## gamma-GaSe (space group R3m), Bi substituting for Se (site 2 of 2), 1 in 14
revPBE+D3(BJ) results
calculated widest DOS gap near the Fermi level E$_{F}$: 0.521 eV
calculated energy gap between occupied and unoccupied states: 0.000 eV
experimental value: undoped GaSe (R3m): band gap = 2.0 eV

## TiSn$_{3}$O$_{8}$ (space group R$\bar{3}$, no. 148)
DFT (PBE) results
remark: doubtful: it includes the strain energy of another functional's geometry
SnO$_{2}$–TiO$_{2}$ mixing energy (Pa$\bar{3}$ endmembers as reference): 5.062 meV atom⁻¹

## HfNb2CN2 (space group Immm), (001) surface, 14.1 Å film
DFT (PBEsol) results
γ$_{surf}$: 2.30 J/m2

## (10$\bar{1}$0) Nb$_{2}$C surface (space group P$\bar{3}$m1, no. 164), thickness t = 10.9 Å
revPBE results
work function φ: 2.58 eV

## Sn$_{2}$GeSi (space group R3m, no. 160), neutral Ge vacancy, pure-element reservoirs, 28-atom supercell
SevenNet-l3i5 (machine-learned potential) results
ΔE$_{f}$: 1.24 eV

## (100) InGa$_{2}$As$_{3}$ surface (space group Imm2, no. 44), thickness t = 6.1 Å
DFT (PBEsol) results
VBM depth below vacuum: 4.99 eV

## BiSb$_{3}$S$_{3}$Te$_{3}$, neutral S vacancy (next to 2 Bi and 1 Sb) in a sheet, supercell size: 20 atoms
DFT (PBEsol) results
remark: doubtful
conduction band minimum below the vacuum level: 4.34 eV

## (010) Pb$_{5}$SSe$_{4}$ surface (space group Immm, no. 71), thickness t = 6.2 Å
DFT (PBE) results
VBM depth below vacuum: 4.44 eV

## MgZn2S3 (space group P3m1), (11-20) surface, 3.9 Å film
hybrid DFT (HSE06) results
calculated smallest valence-to-conduction band gap at the same k-point: 4.056 eV

## ZrTiSe4 (space group P2/m), sheet, 2 layers
PBE+D3(BJ) results
work function φ: 5.34 eV

## InAl$_{3}$O$_{6}$ (space group R3, no. 146), Zn substituting for Al (site 1 of 3), 1 out of 12
DFT (PBE) results
total spin moment per cell: 0.999 Bohr magnetons
largest atomic spin magnetic moment: 0.089 Bohr magnetons

## ScTaGa2As2 (space group F222), (110) surface, 6.6 Å film
PET-OMat-S (machine-learned potential) results
γ$_{surf}$: 0.92 J/m2

## HfSi$_{2}$C$_{3}$ (space group Cmc2$_{1}$, no. 36)
PET-OMat-S+D3(BJ) (machine-learned potential) results
heat of formation: -0.22 eV atom⁻¹

## Ti$_{2}$Mo$_{2}$C$_{3}$ (space group R3m, no. 160), neutral Ti vacancy (site 2 of 2), pure-element reservoirs, 28-atom supercell
DFT (LDA) results
remark: doubtful: it includes the strain energy of another functional's geometry
ΔE$_{f}$: 4.13 eV

## beta-Si$_{3}$N$_{4}$, neutral Si vacancy, supercell size: 28 atoms
DFT (LDA) results
remark: doubtful: the moment doesn't fit the electron count, so bands are partly filled on this k-mesh
total spin moment per cell: 3.407 Bohr magnetons
largest atomic spin magnetic moment: 0.344 Bohr magnetons

## Ga$_{3}$Sc$_{2}$AlN$_{6}$ (space group P31m, no. 157)
r²SCAN+rVV10 results
remark: doubtful: it includes the strain energy of another functional's geometry
heat of formation: -1.26 eV atom⁻¹

## Hf$_{2}$CN (space group R$\bar{3}$m, no. 166), neutral C on the N site, supercell size: 28 atoms
DFT (PBEsol) results
mean outward displacement of first-shell atoms from the defect site: -0.009 angstrom
displacement d$_{max}$ of the most displaced host atom: 0.012 angstrom

## (11$\bar{2}$0) CuInSSe surface (space group P3m1, no. 156), thickness t = 4.0 Å
DFT (PBEsol) results
average nearest-neighbor distance: 2.324 angstrom
film thickness t from the outermost nuclear positions: 2.727 angstrom
minimum atomic pair distance r$_{min}$: 2.267 angstrom

## GaN, neutral F interstitial defect, in-plane strain: +1% biaxial, plane: (0001), cell size: 36 atoms, μ_N at the N-rich limit
PBE+D3 results
remark: doubtful: it includes the strain energy of another functional's geometry
ΔE$_{f}$: 1.13 eV

## (100) Co$_{2}$ZrSi$_{2}$ surface (space group I4/mmm, no. 139), thickness t = 5.6 Å
DFT (PBEsol) results
average nearest-neighbor distance: 2.315 angstrom
film thickness t from the outermost nuclear positions: 3.962 angstrom
minimum atomic pair distance r$_{min}$: 2.162 angstrom

## HfTi$_{2}$VO$_{8}$ (space group P2/m, no. 10), neutral Li interstitial defect, pure-element reservoirs, 24-atom supercell
WC results
remark: doubtful: it includes the strain energy of another functional's geometry
ΔE$_{f}$: -2.16 eV

## Li$_{2}$TaNbO$_{6}$ (space group R3, no. 146), neutral Nb on the Li site (site 1 of 2), supercell size: 40 atoms
DFT (PBE) results
total spin moment per cell: 1.999 Bohr magnetons

## NbS2 (space group P63/mmc), sheet, 3 layers
PBE+D3(BJ) results
DOS within ~0.2 eV of E$_{F}$: 0.832 states/eV per atom

## cubic NbC, Mo substituting for Nb, 1 out of 16
rev-vdW-DF2 results
remark: doubtful: it includes the strain energy of another functional's geometry
ΔE$_{sub}$: 1.34 eV